Calculated properties

According to r²SCAN, Mn4FeGe3 [P-31m, no. 162] has a volume of 13.9 Å³/atom. At the r²SCAN level, MgAl2Si2 [P-3m1, no. 164] shows a volume of 19.0 Å³/atom. According to r²SCAN, CaGeSe2 [Pm, no. 6] has a volume of 25.4 Å³/atom. At the r²SCAN level, SrLaBi [I4/mmm, no. 139] shows a volume of 36.8 Å³/atom. According to r²SCAN+rVV10, Y2BiO2 [I4/mmm, no. 139] has a volume of 19.9 Å³/atom. According to r²SCAN, Nb3Co2Si [Fd-3m] (no spin) has a volume of 14.3 Å³/atom. At the GGA-PBEsol level, HfTa3C4 [Cmmm, no. 65] shows a volume of 11.2 Å³/atom. According to r²SCAN+rVV10, YCu2Sb2 [P4/nmm, no. 129] has a volume of 20.7 Å³/atom. According to r²SCAN+rVV10, ScPdGe [P-62m] has a volume of 16.9 Å³/atom. At the r²SCAN level, ScPt2Al [Fm-3m, no. 225] shows a volume of 16.0 Å³/atom. According to r²SCAN+U, W3O8 [Pbam, no. 55] has a volume of 12.7 Å³/atom. At the r²SCAN level, dititanium nitride [P4/nmm, no. 129] shows a volume of 12.2 Å³/atom. Experiment gives Ti2N (I41/amd) a volume of 12.58 Å³/atom (diffraction). According to HSE06+D3, AgIn2AsTe2 [I-4m2] has a volume of 30.6 Å³/atom. According to r²SCAN+rVV10, PrCrSe3 [Pnma, no. 62] has a volume of 22.1 Å³/atom. At the r²SCAN level, HfNb3C4 [C2/m, no. 12] shows a volume of 11.5 Å³/atom. At the r²SCAN+rVV10 level, CaLa2Se4 [I-42d, no. 122] shows a volume of 26.1 Å³/atom.